1. Pt5Au4 (I4/mmm, #139): r2SCAN density of states N(E) averaged over approximately E_F ± 0.4 eV 0.816 states/eV per atom
2. WMoNiAl (F-43m, #216): PBEsol formation energy -0.01 eV per atom
3. CaZn2AlSi (I-4m2, #119): LDA (remark: without LO-TO splitting) highest phonon wavenumber at q = 0 (without LO–TO splitting) 279 1/cm
4. La4Ni2Zn2BC (I4/mmm, #139): optB86b-vdW density of states N(E) averaged over approximately E_F ± 0.4 eV 0.783 states/eV per atom
5. AgCoB (P4/nmm, #129): SCAN (remark: doubtful: it includes the strain energy of another functional's geometry) formation energy 0.13 eV per atom
6. SrAg4P2 (R-3m): r2SCAN volume 19.9 Å³ per atom
7. Cs2Sn2Cl5I (Amm2): PBEsol direction-averaged hole mass m_h (harmonic mean) 0.122 m0
8. zinc-blende HgTe, (001) plane strained biaxially by -3%: HSE06 computed electronic band gap 0.00 eV; vs observed: unstrained HgTe (zincblende, F-43m): band gap 0.0 eV (298 K, zero-gap, direct)
9. In3Ga2AlAs6 (C222, #21): GW (G0W0 from r2SCAN) computed electronic band gap 0.94 eV
10. Cs4H4TeSSe2 (Cm, #8): r2SCAN direction-averaged hole mass m_h (harmonic mean) 1.079 m0, polycrystalline shear modulus in the Voigt-Reuss-Hill approximation 3.71 GPa, aggregate Young's modulus Y (VRH) 9.82 GPa, highest Γ-point phonon frequency of the simulation cell 2651 1/cm, Hill-averaged Poisson ratio 0.325, isotropic aggregate V_P 2.065 km s⁻¹
11. Ti4C5 (I4/m, #87): LDA density of states N(E) averaged over approximately E_F ± 0.2 eV 0.379 states/eV per atom
12. Sc2HfAlC (P4/mmm, #123): PBEsol resistivity–mean free path product in the basal plane 22.16 10⁻¹⁶ Ω m², ρλ along the c-axis 17.01 10⁻¹⁶ Ω m², Hill-averaged Poisson ratio 0.186, isotropic aggregate V_P 6.592 km s⁻¹, shear sound speed (polycrystalline) 4.095 km s⁻¹, θ_D from the mean sound velocity 517.6 K
13. Ga2SSeTe (Cm, #8): r2SCAN formation energy -0.60 eV per atom
14. LuMgNO (P4/mmm), +1% biaxial strain in the (110) plane: HSE06 computed electronic band gap 2.09 eV
15. Ga3AlAsP3 (Pmm2, #25): vdW-DF3-opt2 volume 21.1 Å³ per atom
16. ZnO (I4/m): PET-OMAD-S (machine-learned potential) volume 14.0 Å³ per atom; vs observed: ZnO (P63mc): volume 11.90 Å³/atom (298 K, diffraction)
17. Cd2AsI (I-42d, #122), at p = 2 GPa: LDA volume 30.3 Å³ per atom
18. AuAg2Zn (C2/m, #12): HSE06 computed electronic band gap 0.00 eV
19. Pb4Si3C (P3m1, #156): PET-OMAD-S (machine-learned potential) volume 26.7 Å³ per atom
20. La2SSeH2 (P-3m1): WC conduction-band effective mass 0.41 m0
21. Al4PAs3 (P-4m2), +3% biaxial strain in the (001) plane, other dimensions held: PBEsol total energy per atom referenced to zero strain 19.74 meV atom⁻¹, average in-plane stress (tensile positive) 4.505 GPa
22. Zr3S4Te2 (P3m1, #156): r2SCAN+D3(BJ) volume 25.3 Å³ per atom
23. gamma-InSe (R3m, #160), (0001) plane strained biaxially by -2%: PET-OMat-S+D3(BJ) (machine-learned potential) total energy per atom referenced to zero strain 5.549 meV atom⁻¹, average in-plane stress (tensile positive) -1.552 GPa
24. GaVO4 (F-43m, #216): r2SCAN+D3(BJ) volume 22.1 Å³ per atom